Computed values

With PBEsol+DMFT at 600 K, paramagnetic, we obtain for CoGa₂Se₄ (No. 82) (double counting: following, kelvin: 600) a DMFT band gap in the paramagnetic phase of 1.7 eV, a largest persistent on-site moment along one axis in the paramagnetic DMFT solution of 2.8 μB and a largest equal-time local moment along one axis in DMFT of 2.86 μB.

With r2SCAN, we obtain for ZnBe₂MoN₄ (No. 7) a theoretical Eg of 2.38 eV.

With PBE, we obtain for PN₂ (No. 205) a ΔHf of 0.78 eV atom⁻¹.

Calculations on MgMnTe₂ (No. 122) with PBE yield a theoretical density of 4.25 g/cm^3 and a cohesive energy per atom of 3.05 eV atom⁻¹.

Calculations on CaZn₂N₂ (No. 164) with HSE06 yield a theoretical lowest direct bandgap of 1.95 eV. Experimentally, CaZn2N2 (P-3m1) has a band gap of 1.9 eV (crystalline CaZn2N2, powder, 300 K, optical absorption).

Calculations on CoNi₁₄In₇ (No. 38) (compare: mixture) with RPBE against the same mixture relaxed again yield an E_RPBE(compound) − E_RPBE(competing-phase mixture) of 54 meV/atom.

Calculations on LaPtGe₂ (No. 63) with r2SCAN yield an atomic volume of 21.2 Å³ per atom.

With r²SCAN+U, we obtain for Ni₂MoO₄ (No. 65) a max. atomic moment of 1.67 μB, a μ_0M_s of 0.00 T and an energetic preference for ferromagnetism over the lowest-lying alternative ordering of -74.3 meV per magnetic atom.

With PBE, we obtain for BaMgGe (No. 129) a shear modulus of 23 GPa and a Young modulus of 55 GPa.

With r²SCAN+rVV10, we obtain for Ba₂ClF₃ (No. 99) a theoretical density of 4.87 g/cm^3, an energy relative to the most stable decomposition products of 96 meV/atom and a cohesive energy per atom of 5.28 eV atom⁻¹.

Calculations on VO (No. 225) with PBE+U yield a theoretical density of 5.33 g/cm^3. Experiment gives VO (rock salt, Fm-3m) a density of 5.55 g/cm³ (298.15 K, highly defective lattice, about 15% below X-ray density, pyknometry).

With the learned potential PET-OMATPES, at its own relaxed structure and not DFT's, we obtain for TiVB₂ (No. 62) a volume V after geometry optimisation with a machine-learned force field of 10.20 Å³ per atom, a formation energy from a machine learning potential at its own optimized geometries of -0.704 eV atom⁻¹ and a ΔE_MLIP vs. competing phases (all phases MLIP-relaxed) of 201 meV/atom.